| Compound | Space group | Case | Functional | Remark | Result | lab value |
|---|---|---|---|---|---|---|
| CrSeBr | P-3m1, No. 164 | - | r²SCAN+rVV10 | - | volume 23.0 Å³/atom | - |
| barium zirconium niobium selenide BaZrNbSe5 | P-1, No. 2 | - | r2SCAN | - | density 5.09 g/cm³; energy above competing phases 34 meV/atom | - |
| Sn3Co4Fe4K2Sb21 | R3, No. 146 | - | a learned potential, on a structure that the potential relaxed and DFT didn't | - | volume by a learned potential, on a structure that it relaxed and DFT didn't 22.43 Å³ per atom; formation energy by a learned potential, on a structure that it relaxed and DFT didn't -0.165 eV per atom; energy above rivals by a learned potential, on a structure that it relaxed and DFT didn't 35 meV per atom | - |
| yttrium zirconium oxide YZr4O9 | P1, No. 1 | - | r2SCAN | not an altermagnet | spin polarisation of a current along its best direction 0.00 %; largest altermagnetic splitting 0.00 eV; mean altermagnetic splitting 0.000 eV | - |
| MnO | P4/nmm | - | r²SCAN+U+rVV10 | - | largest atomic moment 4.04 μB; magnetisation 0.00 T; lead of parallel spins over the best other order -215.8 meV per magnetic atom | MnO (rhombohedrally distorted rocksalt, antiferromagnetic, Fm-3m): ordered moment = 4.55 μB (for Mn, 7.7 K, neutron powder diffraction) |
| aluminum titanium sulfide Al2TiS4 | P-4m2, No. 115 | - | r²SCAN+rVV10 | - | largest atomic moment 0.67 μB; magnetisation 0.00 T; size of the spin polarisation at Fermi level 0.00 %; lead of parallel spins over the best other order -11 meV per magnetic atom | - |
| terbium hafnium tantalum nitride TbHfTaN4 | Pbca, No. 61 | - | r2SCAN | 4f levels left out | theoretical least direct gap 0.50 eV | - |
| Nb3Pd intermetallic | Pm-3n, No. 223 | (111) slab | r2SCAN | - | surface energy 2.39 J/m2 | - |
| potassium bismuth copper sulfide KBi2CuS4 | Cmc21, No. 36 | - | r²SCANh | - | volume 25.0 Å³/atom | volume = 24.71 Å³/atom (diffraction) |
| magnesium beryllium selenide MgBe4Se5 | Cc, No. 9 | - | r²SCAN+rVV10 | - | density 4.05 g/cm³; cohesive energy 4.09 eV/atom | - |
| kyanite (Al2SiO5) | P-1, No. 2 | - | diffusion Monte Carlo on cohesion (with LDA's fixed nodes, against r²SCAN) | - | correction by diffusion Monte Carlo to the cohesive energy -0.01 eV per atom | - |
| gold rhodium sulfide AuRhS2 | R-3m, No. 166 | (01-12) slab | r2SCAN | - | surface energy 0.64 J/m2 | - |
| manganese iron nickel boride Mn2FeNiB4 | Pmma, No. 51 | - | r2SCAN | - | density 6.72 g/cm³; energy above competing phases 28 meV/atom; cohesive energy 5.41 eV/atom; states at Fermi level 0.39 per eV per atom | - |
| strontium zinc antimonide SrZnSb3 | P21/m, No. 11 | spin polarization neglected | r2SCAN | - | volume 31.1 Å³/atom | - |
| CaNbO2N | Pmc21 | - | r2SCAN | - | formation energy -2.54 eV/atom | - |
| S6O18 | R-3, No. 148 | - | r²SCAN+D4 | - | density 2.35 g/cm³; energy above competing phases 17 meV/atom | S6O18 (phase not stated): density = 2.29 g/cm³ (298 K) |
| MnInO5As | C2/c, No. 15 | - | r²SCAN+U+rVV10 | - | density 5.17 g/cm³; energy above competing phases 28 meV/atom | - |
| beta-Bi2O3 | - | - | the RPA on two polymorphs | - | correction by the RPA to the energy above the start 0.0 meV per atom; energy above the start by the RPA 0.0 meV per atom | - |
| Ti3Al intermetallic | P63/mmc, No. 194 | - | PET-OMat, harmonic, on a structure that the potential relaxed and DFT didn't | - | lowest optical phonon at Γ (negative if imaginary) by a learned potential 107 cm⁻¹; highest phonon at Γ without the LO shift by a learned potential 335 cm⁻¹; lowest phonon among the waves that double the cell (negative if imaginary) by a learned potential 39 cm⁻¹; most imaginary phonon (negative, or 0 if there is none) by a learned potential 0 cm⁻¹; top of the phonon spectrum by a learned potential 335 cm⁻¹; mean phonon frequency by a learned potential 209 cm⁻¹ | - |
| BaW2O7 | P21/c | - | PET-MAD, harmonic, on a structure that the potential relaxed and DFT didn't | - | lowest optical phonon at Γ (negative if imaginary) by a learned potential 42 cm⁻¹; highest phonon at Γ without the LO shift by a learned potential 926 cm⁻¹; lowest phonon among the waves that double the cell (negative if imaginary) by a learned potential 26 cm⁻¹; most imaginary phonon (negative, or 0 if there is none) by a learned potential 0 cm⁻¹; top of the phonon spectrum by a learned potential 947 cm⁻¹; mean phonon frequency by a learned potential 366 cm⁻¹ | - |
| LiSm2YTe5 | C2/m | - | r2SCAN | - | formation energy -1.63 eV/atom | - |
| copper chromium oxide Cu2CrO5 | C2/c, No. 15 | - | r2SCAN | - | bulk modulus 102 GPa | - |
| magnesium scandium oxide Mg2Sc2O5 | Cmcm, No. 63 | - | r2SCAN | - | volume 10.4 Å³/atom | - |
| AlInSe2S | P61, No. 169 | - | r2SCAN | - | density 4.27 g/cm³; energy above competing phases 8 meV/atom; cohesive energy 3.73 eV/atom | - |